DFT results

Q: What does r2SCAN give for Ba3Sc2HfO9 (No. 164)?
A: The V/N is 14.6 Å3/atom.

Task: estimate the PET-OMat-S (machine-learned potential) result for Ta7W (C2/m) (+4.5% shear strain between [010] and [001]).
Answer: ΔE vs. the undeformed cell 5.114 meV/atom and shear stress τ 2.073 GPa

Q: What does MACE-MPA-0 (machine-learned potential) give for Mn3Pd (No. 115) (remark: doubtful)?
A: The V/N is 13.7 Å3/atom.

Task: estimate the r2SCAN result for CoRhNiAg (No. 35).
Answer: near-Fermi-level density of states (DOS, window half-width ≈ 0.2 eV) 0.958 states/eV per atom, average electron speed at the Fermi level 3.328 10⁵ m/s, spin polarization near the Fermi level -63.99 % and maximum atom-resolved spin moment 2.027 μB

Task: estimate the PET-OMat-S+D3(BJ) (machine-learned potential) result for C18H16Cl2N4Pd (No. 2) (under 0.5 GPa pressure).
Answer: V/N 10.1 Å3/atom
Measurements on C18H16Cl2N4Pd (P-1) at ambient pressure find a volume of 10.46 Å³/atom (100 K, diffraction).

Task: estimate the PBEsol result for cubic Laves phase LaNi2.
Answer: V/N 15.8 Å3/atom
As measured, it has a volume of 16.80 Å³/atom (diffraction).

Q: What does MS1 give for Zr2BC (No. 63) (same cell size and shape as Zr2BN)?
A: The near-Fermi-level density of states (DOS, window half-width ≈ 0.2 eV) is 0.328 states/eV per atom.

Q: What does PBE0 give for ordered Ba0.5Sr0.5HBr2 (No. 1) (P1 ordered phase, 50% dissimilar pairs)?
A: The computed VBM–CBM gap is 6.39 eV.

Q: What does MACE-MPA-0 (machine-learned potential) give for CrWN2 (No. 8)?
A: The E_f is -0.36 eV atom⁻¹.

Q: What does LDA (VWN) give for Sc5CoGa4 (No. 123)?
A: The magnetic moment per atom is 0.04 μ_B/atom.

Task: estimate the HSE06 result for Mo3Ru2Ni (P-6m2).
Answer: elastic stiffness constant C33 521.4 GPa, elastic stiffness constant C44 107.9 GPa, ν_VRH 0.329, longitudinal wave velocity of the polycrystalline aggregate 6.328 km s⁻¹, polycrystalline shear wave velocity 3.192 km s⁻¹ and elastic-constant Debye temperature T_D 443.4 K

Q: What does r2SCAN give for Ta6NiPt (Pm-3)?
A: The V/N is 16.7 Å3/atom.

Task: estimate the HSE06 result for Mg8SSe7 (P3m1).
Answer: computed minimum vertical band gap 3.718 eV and directional harmonic mean hole mass ⟨1/m_h*⟩⁻¹ 0.740 mₑ

Q: What does HSE06 give for Sr2FeWO6 (No. 225) (ferromagnetic (001) sheets with alternating magnetization)?
A: The magnetic moment per atom is 0.00 μ_B/atom.

Task: estimate the vdW-DF2 result for La4SbSe2S (Fmmm) (remark: doubtful: it includes the strain energy of another functional's geometry).
Answer: E_f -1.83 eV atom⁻¹

Q: What does LDA give for C12H16Cl4N2O6Pt (No. 2) (under 2 GPa pressure)?
A: The m_e* is 1.30 mₑ.